First-principles data

## BiMn2O5 in Pbam
BLYP results
ε∞: 9.75

## TaFe2 in P63/mmc
DFT-PBE results
Ta spin magnetic moment ms: 0.11 Bohr magnetons
Fe spin magnetic moment ms: 1.52 Bohr magnetons

## Na2In2GeS6 in Cc, r2SCAN+rVV10 optimized structure
G0W0 from PBE results
calculated direct band gap: 3.74 eV
measured: band gap 3.17 eV (powder, 298 K, UV-vis diffuse reflectance)

## tetragonal BiOCl in P4/nmm
HSE06+D3 results
E_form: -1.35 eV atom⁻¹
measured: formation enthalpy -369 kJ/mol (tetragonal)

## TbB4 in P4/mbm
LAK results
isotropic shear modulus: 155 GPa
isotropic Young's modulus: 365 GPa
Poisson's ratio (polycrystalline average): 0.175
second-order elastic constant C11: 471 GPa
second-order elastic constant C12: 75.8 GPa
second-order elastic constant C13: 33.6 GPa

## kotoite-type Ni3(BO3)2
HSEsol results
a: 4.416 angstrom
lattice parameter b: 5.335 angstrom
unit-cell parameter c: 8.225 angstrom
measured: a = 4.459, b = 5.396, c = 8.297 Å (diffraction, on the paper's own axes)

## K2NiF4-type Sr2RuO4
revPBE results
remark: in its own antiferromagnetic order
magnetic moment per atom: 0.00 μ_B/atom

## zircon-type YbVO4
PBE+U results
calculated band gap: 0.00 eV
measured: band gap 3.79 eV (optical absorption)

## fluorite-type PrH2
RPBE results
E_form: -0.53 eV atom⁻¹
measured: formation enthalpy -207.9 kJ/mol

## Cs2Ag2TiS4 in P42/mcm
r²SCAN+D3 results
volume: 27.3 Å^3/atom
measured: volume 27.35 Å³/atom (153 K, diffraction)

## K3GdF6 in P21/c
revPBE results
remark: the highest of several in any direction
ωLO(q → 0): 395 cm⁻¹

## CuAu-type NbIr
r²SCAN+D4 results
isotropic shear modulus: 113 GPa
isotropic Young's modulus: 298 GPa
Poisson's ratio (polycrystalline average): 0.323
second-order elastic constant C11: 462 GPa
second-order elastic constant C12: 155 GPa
second-order elastic constant C13: 206 GPa
measured: Young's modulus 268 GPa (L1_0)

## PrFe4P12 in Im-3
revPBE+D3 results
remark: 4f moments left out
magnetic moment per atom: 0.00 μ_B/atom

## K4Ge(P2S6)2 in C2/c
PBE0 results
volume: 28.3 Å^3/atom
measured: volume 25.91 Å³/atom (293 K, diffraction)

## K2Mo2O7 in P-1
r²SCAN+D4 results
volume: 15.7 Å^3/atom
measured: volume 15.79 Å³/atom (diffraction)

## Cs2ZnGe3Se8 in P212121
optB88-vdW results
volume: 30.5 Å^3/atom
measured: volume 30.14 Å³/atom (293 K, diffraction)